First-principles data

Formula & Symmetry & Theory & Result & measured \\
\hline
Ni$_7$O$_8$ & Cmmm & r2SCAN+U & calculated VBM–CBM gap 0.78 eV & - \\
Cs$_2$ZnCoO$_4$ & Cmc2$_1$ & DFT-r2SCAN & calculated smallest valence-to-conduction band separation at the same k-point 1.17 eV & - \\
KNaSeF$_6$ & P312 & r2SCAN+rVV10 & shear modulus 10 GPa; Young's modulus (Y) 26 GPa & - \\
LiTlO$_2$ & I4$_1$/amd & DFT-HSE06 & calculated VBM–CBM gap 1.26 eV & - \\
silver orthovanadate (Ag$_3$VO$_4$) & Fdd2 & DFT-r2SCAN & average volume per atom 14.1 Å3/atom & Ag3VO4 (C2/c): volume 14.58 Å³/atom (100 K, diffraction) \\
NaNi$_2$F$_6$ & C2 & r2SCAN+rVV10 & formation energy -2.33 eV per atom & - \\
lithium monophosphide (LiP) & Pna2$_1$ & DFT-r2SCAN & average volume per atom 16.1 Å3/atom & LiP (P21/c): volume 15.58 Å³/atom (diffraction) \\
CrTiO$_4$ & I4$_1$md & r2SCAN+U & formation energy -2.64 eV per atom & - \\